Cd3BeS2Te2 in #156, pressurized to 6 GPa / MVS / calculated minimum vertical band gap 1.255 eV
BaLuAgSe3 in Cmcm / WC / ΔEf -1.60 eV per atom
Hf2TiS3Se3 in #156 / LDA (remark: doubtful: the gap is so narrow that the bands may be crossed or inverted) / calculated minimum vertical band gap 0.226 eV
2H-NbS2, shear strain of +2.25% between the [1-100] and [0001] directions / LDA / electronic DOS in a window of about ±0.2 eV centered on the Fermi energy 0.855 states/eV per atom / E(ε) − E(0) 0.617 meV/atom / shearing stress 0.478 GPa
CaScSe2 in P4/mmm / revTPSS / cell volume per atom 22.7 Å³/atom
NaRbTeSe in #156 / PET-OMAD-S (machine-learned potential) / cell volume per atom 35.9 Å³/atom
GdLaN2 in R-3m / GGA-PBEsol / electronic DOS in a window of about ±0.4 eV centered on the Fermi energy 0.153 states/eV per atom / spin polarization ratio near the Fermi energy 37.73 % / maximum zone-centre vibrational frequency of the computational cell 493.5 1/cm / maximum spin magnetic moment on a single atom 6.910 Bohr magnetons
AlPd2Ga in #63 / r²SCAN+SOC / electronic DOS in a window of about ±0.2 eV centered on the Fermi energy 0.300 states/eV per atom
Ti2Co3NiAl6 in #107, pressurized to 1.5 GPa / PET-OMAD-S (machine-learned potential) (remark: without LO-TO splitting) / highest-frequency Γ mode without LO–TO splitting 386 1/cm
Ti2MoC2Si in #187 / r²SCAN / electronic DOS in a window of about ±0.4 eV centered on the Fermi energy 0.407 states/eV per atom
Sr2Hf3S8 in #12, pressurized to 4 GPa / PET-MAD-S 1.6 (machine-learned potential) / cell volume per atom 23.9 Å³/atom
Ga6AsSb5 in #156 / GGA-PBEsol / unit cell dimension a 4.275 angstrom / unit cell dimension c 20.89 angstrom / mass density 5.535 g/cm³ / mean nearest-neighbour distance 2.594 angstrom
NbRuPtCu in Pmmm / GGA-PBEsol / electronic DOS in a window of about ±0.2 eV centered on the Fermi energy 0.252 states/eV per atom / average vF 4.868 10⁵ m/s / modulus of rigidity (Hill average) 113.0 GPa / Young's modulus (Voigt–Reuss–Hill average) 295.3 GPa / polycrystalline Poisson's ratio ν (Hill average) 0.307 / polycrystalline longitudinal sound velocity 5.530 km/s
ScTaO2 in #160 / GGA-PBEsol / mass density 9.752 g/cm³ / mean nearest-neighbour distance 2.212 angstrom / unit cell dimension a 2.889 angstrom / unit cell dimension c 18.22 angstrom / O-site bond length averaged over the 6 nearest neighbours 2.258 angstrom
PdAu2 in C2/m / r²SCAN / wavenumber of the lowest-lying optical phonon at the Brillouin zone centre (negative if imaginary) 76.79 1/cm
WMoS4 in #187 / HSE06+D3(BJ) / calculated band gap 1.24 eV; vs observed: WMoS4 (alloy, P63/mmc): band gap 1.4 eV (photoluminescence at ambient conditions)
LaAuZn2Ge in Imm2 / GGA-PBEsol / polycrystalline longitudinal sound velocity 4.056 km/s / polycrystalline transverse sound velocity 2.138 km/s / Debye temperature from elastic constants 265.0 K
HgZn5S4Te2 in R3 / r²SCAN / wavenumber of the lowest-lying optical phonon at the Brillouin zone centre (negative if imaginary) 40.44 1/cm
MgSc2ZrN4 in #121 / r²SCAN / wavenumber of the lowest-lying optical phonon at the Brillouin zone centre (negative if imaginary) 225.2 1/cm / average high-frequency dielectric constant 5.926 / orientationally averaged refractive index in the long-wavelength limit 2.434 / birefringence (ne − no) 0.053
Ta3Nb3Ir2 in #155 / r²SCAN / phonon-limited basal-plane resistivity at 300 K 22.17 micro-ohm cm / c-axis electron-phonon resistivity at 300 K 22.16 micro-ohm cm / electron-phonon coupling constant λ 0.283 / mean free path le of conduction electrons at 300 K 8.329 nm
r-BN in #160, ε_[11-20] = +2%, uniaxial / rev-vdW-DF2 / E(ε) − E(0) 8.849 meV/atom / σ (uniaxial, tension positive) 16.08 GPa
Ba4Ga3Si5 in P3m1 / HSE / cell volume per atom 26.2 Å³/atom
Be3ZnSeTe3 in #6 / GGA-PBEsol (remark: without LO-TO splitting) / highest-frequency Γ mode without LO–TO splitting 521 1/cm
BaSr2CaS4 in P2/m / GGA-PBEsol / wavenumber of the lowest-lying optical phonon at the Brillouin zone centre (negative if imaginary) 79.22 1/cm / average high-frequency dielectric constant 5.008 / mean κ_lat (T = 300 K) 4.589 W/(m·K) / isotropic average of the lattice thermal conductivity tensor at 300 K in the absence of isotopic disorder 4.618 W/(m·K) / orientationally averaged refractive index in the long-wavelength limit 2.238
InGa2Sb3 in #25 / PET-MAD-S 1.6 (machine-learned potential) / cell volume per atom 30.9 Å³/atom
Ni5Pd in R32 / r²SCAN / ΔEf 0.08 eV per atom
MgMn6Se5Te2 in #160 / GGA-PBEsol (remark: not the ground state) / electronic DOS in a window of about ±0.4 eV centered on the Fermi energy 0.459 states/eV per atom / spin polarization ratio near the Fermi energy -62.42 % / maximum spin magnetic moment on a single atom 4.381 Bohr magnetons
In3AlAsSb3 in #156 / HSE / cell volume per atom 31.9 Å³/atom
Ga2AlPSb2 in #156, +1.5% strain along [1-100], no Poisson relaxation / r²SCAN / mean nearest-neighbour distance 2.518 angstrom / minimum distance from P to its nearest neighbors 2.364 angstrom / maximum first-shell P–neighbour separation r_max 2.549 angstrom
Cd4S3Se in #160 / HSE / calculated minimum vertical band gap 1.687 eV
MgLi2SnTe4 in #82, pressurized to 3 GPa / GGA-PBEsol (remark: without LO-TO splitting) / highest-frequency Γ mode without LO–TO splitting 396 1/cm
SrLi2Te2 in #139 / GGA-PBEsol / ΔEf -1.23 eV per atom